Simulation summary

HSE06 run on monoclinic CdCu2SiSeS3 in Cm finished: calculated Eg (direct) = 2.14 eV, calculated energy gap including spin-orbit interaction = 2.12 eV
r2SCAN run on orthorhombic NbTiRbO5 in Pnma finished: net magnetic moment μ = 0.00 μB per atom
r2SCAN run on L12 Pt3Fe in Pm-3m finished: net magnetic moment μ = 0.00 μB per atom [observed: Pt3Fe (disordered fcc, Fm-3m): saturation moment per atom 1 μB (disordered by cold working, low temperature)]
r2SCAN run on Hf2Ti2N3 in C2/m, (31-1) surface (remark: on (31−1), next to Hf and Ti) finished: energy of dissociatively adsorbed NH3 with adjacent fragments, using the r²SCAN functional = -1.98 eV
r2SCAN run on orthorhombic ZnTi3N(010) slab in Cmcm (remark: on (010), nearest to Ti) finished: r2SCAN E_act for H2O_ads dissociation = 0.15 eV, transition-state (TS) energy for H2O splitting at the r2SCAN level = -0.848 eV
r2SCAN run on tetragonal Al2Ru2LaB(001) slab in P4/mmm finished: Ead (intact H2O, r2SCAN) = -0.74 eV
r2SCAN run on orthorhombic ScC in Pnma, chlorine dissolved at low concentration finished: E_sol(Cl_C) = -0.10 eV, enthalpy of solution of Cl substituting for C at the solubility limit = 3.84 eV, misfit volume of substitutional chlorine on the carbon sublattice = 11.5 Å³
r²SCAN+rVV10 run on tetragonal InTlSe2 finished: E_f = -0.67 eV per atom
HSE06 run on spinel Cr2CoO4 in Fd-3m finished: calculated band-gap energy = 3.84 eV [observed: band gap 2.5 eV (single crystal, 10 K, optical conductivity onset from reflectivity)]
RPBE run on monoclinic Pd7Mn3(11-2) slab in C2/m (remark: on (11−2), next to Mn and Pd) finished: RPBE dissociative adsorption energy of O2 (adjacent fragments) = -2.06 eV
HSE06 run on triclinic SrGeO3 in P-1 finished: volume = 15.3 Å3/atom [observed: SrGeO3 (C2/c): volume 15.91 Å³/atom (293 K, diffraction)]
r²SCAN+rVV10 run on Ba2ZnO3 in C2/c finished: E_f = -2.52 eV per atom
r²SCAN+D4 run on trigonal CuRh2 in P-3m1 finished: G = 115 GPa, Young modulus = 297 GPa
r2SCAN run on TmRu2Ge2 in I4/mmm, neutral Ru vacancy (remark: 4f moments left out) finished: change in total cell magnetization due to one vacancy = 0.00 μB
r2SCAN run on Cd2TeSe in P-4m2, (110) surface (remark: on (110), C next to Cd, H to Cd and Se) finished: activation barrier Ea for dissociative adsorption of CH4(g) calculated with the r2SCAN functional = 2.261 eV, r2SCAN E_act for CH4_ads dissociation = 2.34 eV, transition-state (TS) energy for CH4 splitting at the r2SCAN level = 2.26 eV
RPBE run on orthorhombic MoZrGe(210) slab in Pnma (remark: on (210), nearest to Mo and Zr) finished: dissociative adsorption barrier of gas-phase N2 (RPBE) = 0.02 eV
r2SCAN run on triclinic InY3O6(310) slab in P1 finished: E_surf = 1.31 J m⁻²
r2SCAN run on orthorhombic Pd2Te in Pnma finished: compression modulus = 111 GPa
r2SCAN run on tetragonal Ga4Ti2Zr(101) slab in I4/mmm finished: E_surf = 1.54 J m⁻²
r2SCAN run on orthorhombic BaAsF10B in Pnma finished: volume = 15.3 Å3/atom
HSE06 run on monoclinic WScN3 in C2/c finished: calculated band-gap energy = 2.91 eV
r2SCAN run on tetragonal AgPdMg2(103) slab in P4/mmm finished: E_surf = 1.09 J m⁻²
r2SCAN run on monoclinic Ru2Mn2Cu3CaO12 in C2/m finished: volume = 9.8 Å3/atom
r2SCAN run on orthorhombic Sn2RhCa(041) slab in Cmcm finished: WF = 3.68 eV